ordered Mg0.125Zn0.875O (space group #8) by DFT (PBEsol) -> volume per atom 11.9 Å³/atom
RbSiO (space group #139) by DFT (LDA) -> volume per atom 23.5 Å³/atom
C18H12 (space group #15), at 1 GPa by rVV10 -> volume per atom 8.7 Å³/atom; vs observed: C18H12 (C2/c) at ambient pressure: volume 9.49 Å³/atom (125 K, diffraction)
HfGeTe4 (space group Cmc21), at 1.5 GPa by r2SCAN+rVV10 -> volume per atom 28.3 Å³/atom; vs observed: HfGeTe4 (Cmc21) at ambient pressure: volume 29.03 Å³/atom (290 K, diffraction)
Ba2InGaO5 (space group Cm), -0.5% biaxial strain in the (001) plane by DFT (PBEsol) -> volume per atom 15.8 Å³/atom
C6H3I2NSe3 (space group P-1), +1.5% uniaxial strain along [010] by rVV10 -> volume per atom 18.1 Å³/atom
C6H18Si2Se (space group #15) by HSE06+D3 -> volume per atom 10.3 Å³/atom
Sb5BP6 (space group #12) by DFT (r2SCAN) -> volume per atom 23.2 Å³/atom
TaHf5SiC3 (space group #156) by DFT (LDA) -> volume per atom 15.3 Å³/atom
BeCd3S2Se2 (space group R3m) by DFT (PBEsol) -> volume per atom 23.7 Å³/atom
SnIn2Cu5 (space group #139) by DFT (PBEsol) -> volume per atom 15.4 Å³/atom
ordered Hg0.4Cd0.6Te (space group #160), +1% biaxial strain in the (11-20) plane by hybrid DFT (HSE06) -> volume per atom 35.8 Å³/atom
rhombohedral bismuth(III) selenide (space group #166), +3% uniaxial strain along [1-100] by PET-OMat-S+D3(BJ) (machine-learned potential) -> volume per atom 28.6 Å³/atom; vs observed: unstrained Bi2Se3 (R-3m): volume 28.38 Å³/atom (diffraction)
Ca6Eu (space group #148) by PET-OMat-S (machine-learned potential) -> volume per atom 42.0 Å³/atom
Sr2Mg2ZnHg3Si4 (space group Cm), Cm order with 50% unlike pairs by PET-OMAD-S (machine-learned potential) -> volume per atom 21.3 Å³/atom
Co3Ir (space group #221) by SevenNet-l3i5 (machine-learned potential) -> volume per atom 11.5 Å³/atom
Cs2PbF2Br4 (space group C2/m) by SevenNet-0+D3(BJ) (machine-learned potential) (remark: doubtful: it relaxed to a cell whose proportions differ from the given one's by over 8%) -> volume per atom 33.3 Å³/atom
Zn2BeSSe2 (space group #44) by DFT (PBEsol) -> volume per atom 19.4 Å³/atom
Al2Co6Ni3Ir (space group #156) by DFT (PBEsol) -> volume per atom 11.2 Å³/atom
AgPd4Re (space group #47) by DFT (PBEsol) -> volume per atom 14.7 Å³/atom
Cu2ThAs2 (space group #164) by DFT (r2SCAN) -> volume per atom 19.8 Å³/atom
Sn4Pt3RhLa2 (space group #115) by BLYP -> volume per atom 24.5 Å³/atom
Mg2SrBaSi2 (space group #99), -1.2% uniaxial strain along [100] by DFT (r2SCAN) -> volume per atom 27.0 Å³/atom
C4Br4S3 (space group #2), +0.75% biaxial strain in the (010) plane by rVV10 -> volume per atom 22.5 Å³/atom
GaIn3AsSb3 (space group #6) by PET-MAD-S 1.6 (machine-learned potential) -> volume per atom 31.6 Å³/atom
sodium hydrogen selenide (space group #12) by rev-vdW-DF2 -> volume per atom 23.9 Å³/atom
tantalum ditelluride (space group #42) by r2SCAN+D3(BJ) -> volume per atom 27.5 Å³/atom; vs observed: TaTe2 (C2/m): volume 26.32 Å³/atom (diffraction)
Al6BSb7 (space group #160) by DFT (PBEsol) -> volume per atom 27.8 Å³/atom
TaWNb2Si4Sb4 (space group I4mm) by DFT (r2SCAN) -> volume per atom 18.0 Å³/atom
Au3CoTi4 (space group #123) by MACE-MPA-0 (machine-learned potential) -> volume per atom 16.1 Å³/atom
Pt4Mg2B (space group #65), -3% biaxial strain in the (001) plane by DFT (r2SCAN) -> volume per atom 14.3 Å³/atom
CrRePt6 (space group P4/mmm) by PET-OMat-S (machine-learned potential) -> volume per atom 15.3 Å³/atom